When diiron boride (I4/mcm) is calculated with LDA, the volume is 8 Å³/atom. When it is measured, the volume is 9.24 Å³/atom (diffraction). When In3GaP4 (P-43m) is calculated with PBE+D3(BJ), the volume is 24 Å³/atom. When wurtzite boron phosphide (P63mc) is calculated with r²SCAN, the volume is 12 Å³/atom. Experiment gives BP (F-43m) a volume of 11.68 Å³/atom (diffraction). When lithium niobate (Amm2) is calculated with PET-MAD-S 1.6 (machine-learned potential), the volume is 12 Å³/atom. As measured, LiNbO3 (R3c) has a volume of 10.55 Å³/atom (diffraction). We ran CHGNet 0.3.0 (machine-learned potential) on MnTi2SnO6 (R3) (+1% isotropic strain within the (0001) plane) and found that its volume is 12 Å³/atom. We ran GGA-PBEsol on FeSi-type ruthenium monosilicide and found that its volume is 13 Å³/atom. We ran r²SCAN on Ga2Al2N3Sb (Pm) (-1.5% isotropic strain within the (001) plane) and found that its volume is 15 Å³/atom. We ran GGA-PBEsol on Li2TaNbO6 (R3) and found that its volume is 11 Å³/atom.